CuPtRh2 [I4/mmm] by r2SCAN meta-GGA → mean Fermi velocity 2.851 10⁵ m/s, Drude plasma energy (mean over directions) 4.593 eV, Drude plasma energy (in the basal plane) 5.168 eV, Drude plasma energy (along c) 3.145 eV, resistivity times mean free path, ρλ (mean over directions) 9.802 10⁻¹⁶ Ω m², resistivity times mean free path, ρλ (in the basal plane) 8.239 10⁻¹⁶ Ω m²
CuO [P4_2/mmc] by HSE06 hybrid DFT → density of states within about 0.2 eV of the Fermi level 0.364 states/eV per atom, mean Fermi velocity 4.153 10⁵ m/s
AuKSe2 [P4/mbm], -3% biaxial strain in the (100) plane by r2SCAN+D3(BJ) (remark: without LO-TO splitting) → top optical phonon 235 cm-1; vs lab value: unstrained AuKSe2 (P4/mbm): highest zone-centre phonon = 231 cm⁻¹ (far-infrared absorption)
Ba2CaTe3 [P-3m1] by SevenNet-l3i5 (machine-learned potential) → lowest optical phonon at the zone centre (negative if imaginary) 46.13 cm⁻¹